Zn4TeSSe2 (Cm), -2.4% uniaxial strain along [010]; Stillinger-Weber (force field); elastic strain energy: 4.809 meV atom⁻¹; tension-positive uniaxial stress: -2.699 GPa
tetragonal Ba3LiMg4 (P4/mmm); PBEsol; average volume per atom: 34.6 A^3/atom
monoclinic Sr2Mo3O8 (C2/m); r²SCAN (remark: doubtful: two programs disagree under PBEsol); reflectivity at 589 nm: 23.73 %; k (589 nm): 1.212
orthorhombic Y10CdAg (Cmmm); r²SCAN; crystallographic density Dx: 5.011 g/cc; mean NN distance: 3.380 angstrom
hexagonal CdZn5 (P-62m); LDA; DOS near EF (about ±0.2 eV): 0.324 states/eV per atom
TiMo2S2Se4 (P3m1); rev-vdW-DF2; ΔEf: -0.89 eV per atom
rhombohedral Mn2Co4AlGe (R-3m); PET-OMat-S (machine-learned potential); bulk elastic modulus: 215 GPa
tetragonal Ti5Ru3 (P4/mmm); HISS; bulk elastic modulus: 209 GPa
orthorhombic PbZrO3 (lead zirconate) (Amm2), uniaxial strain ε = +1.5% along [001]; HSE06; conduction-band effective mass: 0.35 m_0
monoclinic In5GaSe6 (Cm), biaxial ε∥ = -1%, (001) plane; HSE06+D3; largest Se–ligand distance in the first coordination shell: 2.645 angstrom; (001) out-of-plane strain: 0.697 %
monoclinic Mn2W5 (C2/m); mBEEF; DOS near EF (about ±0.2 eV): 0.734 states/eV per atom; spin polarization around the Fermi energy: 35.33 %; largest atomic spin magnetic moment: 2.741 μ_B
tetragonal Tl2MnSiTe4 (I-42m); HISS; computed electronic band gap: 1.20 eV
Sr2CoIn2O6 (C2/m); PBEsol; DOS near EF (about ±0.4 eV): 0.337 states/eV per atom; spin polarization around the Fermi energy: -70.73 %; largest atomic spin magnetic moment: 2.555 μ_B
monoclinic WSeTe (C2/m), 65% unlike-species pairs, C2/m ordering; rev-vdW-DF2; average volume per atom: 23.2 A^3/atom
Mn2FePt9 (P-3m1); PBEsol; net magnetization: 1.07 Bohr magnetons per atom
orthorhombic NbRh (Pmma); r²SCAN; average volume per atom: 15.7 A^3/atom [measured: volume = 15.25 Å³/atom (diffraction)]
Ba3Ta2CrO9 (C2/m); PBE+U; unit-cell parameter a: 10.07 angstrom; lattice parameter b: 5.912 angstrom; c: 7.225 angstrom; β (conventional cell): 91.90 deg
monoclinic Ba2La2O5 (P2_1/c); PBEsol; average volume per atom: 17.6 A^3/atom
trigonal CoPt2Ni9 (P-3m1), biaxial ε∥ = -1%, (0001) plane; PBEsol; (0001) out-of-plane strain: 0.672 %
tetragonal B2AsP (P-4m2); GFN1-xTB (tight binding); hole effective mass (harmonic mean over directions): 0.217 m_0; modulus of rigidity (Hill average): 131.8 GPa; aggregate Young's modulus Y (VRH): 310.2 GPa; single-crystal elastic constant C11: 352.3 GPa; single-crystal elastic constant C12: 37.58 GPa
monoclinic LaZnSi2 (P2_1/m), uniaxial strain ε = -0.75% along [100]; PBEsol; DOS near EF (about ±0.2 eV): 0.362 states/eV per atom; elastic strain energy: 0.327 meV atom⁻¹; tension-positive uniaxial stress: -0.716 GPa
monoclinic C7H4F2Se (P2_1/m), under 0.5 GPa pressure; LDA; hole effective mass (harmonic mean over directions): 6.714 m_0
MoS2 (P-6m2), +3% biaxial strain in the (0001) plane; r2SCAN+D3(BJ); elastic strain energy: 26.95 meV atom⁻¹; mean in-plane normal stress in the tension-positive convention: 7.647 GPa
tetragonal Sr2Ti2P2OF2 (I4/mmm); r2SCAN+rVV10; DOS near EF (about ±0.2 eV): 0.377 states/eV per atom
MgGeO3 (P21/m), +3% uniaxial strain along [010]; HSE06+D3; average volume per atom: 12.4 A^3/atom [measured: unstrained MgGeO3 (C2/c): volume = 10.88 Å³/atom (293 K, diffraction)]
orthorhombic CrPt (Pmma); PBEsol+DMFT; maximum PM-phase persistent d-shell moment: 3.533 μ_B; max. d-shell μ_inst: 3.777 μ_B
AgInSe2 (Imma); PBEsol; average volume per atom: 21.7 A^3/atom [measured: AgInSe2 (I-42d): volume = 27.00 Å³/atom (diffraction)]
Mg3TeSe2 (Immm); SevenNet-l3i5 (machine-learned potential); lowest zone-center optical phonon frequency (negative if imaginary): 59.75 cm-1
Mg2Cd3ZnO6 (P2/m), -1.5% uniaxial strain along [010], other dimensions held; PBE0@PBE; computed Eg^dir: 2.865 eV
tetragonal PtMn (P4/mmm), +2.25% uniaxial deformation along [100], cell otherwise fixed; HISS; net magnetization: 0.00 Bohr magnetons per atom
Ga2Al4N3P3 (Cm); HSE06; unit-cell parameter a: 18.12 angstrom; lattice parameter b: 3.487 angstrom; c: 5.695 angstrom; crystallographic density Dx: 3.528 g/cc; mean NN distance: 2.023 angstrom; β (conventional cell): 90.21 deg
monoclinic Cs2KInF4 (Cm); M08-SO; computed Eg^dir: 6.272 eV